Calculated properties

formula & symmetry & case & method & mean atomic volume [Å3/atom] & experiment \\
\hline
YGe₂SbTe₅ & P3m1 & +1.6% uniaxial deformation along [0001] & LDA & 28.5 & - \\
alpha-quartz silica & - & ε_biax = -1.2% in the (0001) plane & PET-OMAD-S+D3(BJ) (machine-learned potential) & 12.1 & unstrained SiO2 (P3221): volume = 12.56 Å³/atom (diffraction) \\
TiCrN₂ & P4/mmm & ε_biax = +2.4% in the (110) plane & MACE-MPA-0 (machine-learned potential) & 9.1 & - \\
Li₄NbO₄ & I4/m & - & PET-OMat-S (machine-learned potential) & 11.0 & - \\
NaInS₂ & R3̄m & ε_biax = +3% in the (0001) plane & LDA & 20.6 & unstrained NaInS2 (R-3m): volume = 20.76 Å³/atom (diffraction) \\
AlInGa₂O₆ & P3̄m1 & - & PBEsol & 10.7 & - \\
GaAl₃As₃Sb & Imm2 & - & GFN1-xTB (tight binding) & 22.9 & - \\
HfTa₂Mo₂C₅ & C2/m & - & MACE-MPA-0 (machine-learned potential) & 11.2 & - \\
aluminum arsenide & - & at 2 GPa & PET-MAD-S 1.6 (machine-learned potential) & 22.3 & AlAs (F-43m) at ambient pressure: volume = 22.67 Å³/atom (diffraction) \\
Cd3S2Se & I-4m2 & - & Stillinger-Weber (force field) & 25.8 & - \\
HgGa2S4 & Ama2 & - & r2SCAN & 23.0 & HgGa2S4 (I-4): volume = 22.21 Å³/atom (diffraction) \\
TiMoVN₃ & Imm2 & at 3 GPa & r2SCAN & 9.4 & - \\
In₄ISe₂S & Cm & - & LDA & 27.4 & - \\
Sn₂Ge₃SiN₈ & Cm & - & r2SCAN & 10.7 & - \\
Cs₃HI₂ & P4/mmm & - & PBE+D3(BJ) & 54.6 & - \\
HfZrMoN₃ & P3m1 & ε_biax = +1.2% in the (0001) plane & LDA & 10.9 & - \\
Y2Sc2InN5 & I4mm & -2% biaxial strain in the (001) plane & PBE & 13.1 & - \\
HgZnTe2 & P3m1 & - & PBE & 33.5 & - \\
MoRe & Cmm2 & - & PET-OMAD-S (machine-learned potential) & 15.0 & - \\
ordered Hf₀.₅Zr₀.₅N & P3̄m1 & +0.75% uniaxial deformation along [112̄0] & LDA & 11.4 & - \\
stannane & Cmcm & - & PBEsol & 10.3 & - \\
ordered Sc₀.₅In₀.₅N & P4/mmm & +1.5% uniaxial deformation along [001] & PBEsol & 12.0 & - \\
ordered HfS₀.₂₅Se₁.₇₅ & P3m1 & - & LDA & 22.9 & - \\
potassium tetrachloroplatinate & P4/mmm & - & PET-OMat-S+D3(BJ) (machine-learned potential) & 28.6 & volume = 29.23 Å³/atom (diffraction) \\
Au2Al5 & I4/mmm & at 8 GPa & PBE & 15.6 & - \\
PbSnSSe & R3m & ε_biax = +2% in the (0001) plane & PBEsol & 26.3 & - \\
GeSiO4 & Cm & -1% biaxial strain in the (100) plane & PBE & 18.9 & - \\
Pt₃PdSi₄ & Pm & ε_biax = -2.4% in the (001) plane & PET-OMat-S (machine-learned potential) & 14.9 & - \\
potassium tetrafluoroargentate(II) & C2/m & - & PET-MAD-S 1.6 (machine-learned potential) & 16.8 & K2AgF4 (Cmce): volume = 17.95 Å³/atom (200 K, diffraction) \\
LuYAl₂O₆ & R32 & at 3 GPa & r2SCAN & 9.9 & - \\
ordered Mg₀.₄Zn₀.₆O & Cm & ε_biax = +1.2% in the (001) plane & r2SCAN & 11.9 & - \\
HfZrSi₂O₈ & I4̄m2 & ε_biax = -4.5% in the (110) plane & PBEsol & 10.4 & - \\